HSE06@PBE predicts that ordered In0.5Ga0.5S (No. 187) (+1.5% uniaxial strain parallel to [0001]) has a computed electronic band gap of 1.9 eV.

Experimentally, KZnF3 (Pm-3m) has a volume of 13.29 Å³/atom (diffraction). PBE gives cubic perovskite KZnF3 (Pm-3m) a volume per atom of 14 A^3/atom.

PBE predicts that silicon(IV) oxide (No. 179) (-0.75% uniaxial strain parallel to [0001]) has an E_strain of 0.276 meV per atom and a uniaxial normal stress (compression negative) of -0.634 GPa.

rev-vdW-DF2 predicts that MoO2Br2 (Cc) (+4.5% shear strain between [001] and [010]) has a CBM effective mass of 0.98 m0.

PBEsol predicts that Al2InN3 (No. 9) (ε_biax = -0.75% in the (001) plane) has a CBM effective mass of 0.24 m0.

SevenNet-0 (machine-learned potential) predicts that PbHfBa2O6 (No. 123) has a G_VRH of 76.77 GPa, a Hill-averaged Young's modulus of 190.9 GPa, an elastic stiffness coefficient c11 of 243.0 GPa, an elastic stiffness coefficient c12 of 63.12 GPa, an elastic stiffness coefficient c13 of 64.17 GPa and an elastic stiffness coefficient c33 of 246.8 GPa.

As measured, SrTiO3 (Pm-3m) has a refractive index of 2.409 (single crystal, at 589 nm). As measured, SrTiO3 (perovskite, Pm-3m) has an electronic permittivity of 5.2. PBEsol predicts that strontium titanium trioxide (No. 38) has a relative permittivity εr (electronic contribution, averaged over directions) of 6.243 and a directionally averaged long-wavelength refractive index of 2.499.

PBEsol gives Nb2S5 (Cmmm) a density of states at the Fermi level of 0.635 states/eV per atom.

In the lab, Ga2O3 (C2/m) shows a volume of 10.44 Å³/atom (273 K, diffraction). MACE-MPA-0 (machine-learned potential) predicts that alpha-gallium sesquioxide has a volume per atom of 10 A^3/atom.

LDA gives AlGa3N3As (No. 156) a ρ of 5.589 g/cm^3, a nearest-neighbor distance averaged over all atoms of 1.985 Å, a lattice constant a of 3.272 Å, a c-axis lattice parameter of 11.31 Å and an average nearest-neighbor distance at the 4-coordinate As site of 2.364 Å.

HSEsol gives cubic antiperovskite Ca3NBi a computed minimum direct energy gap of 1.002 eV.

r2SCAN gives a 2D slab of Sn3CuO4 an electronic density of states near the Fermi level (within about 0.2 eV) of 0.099 states/eV per atom.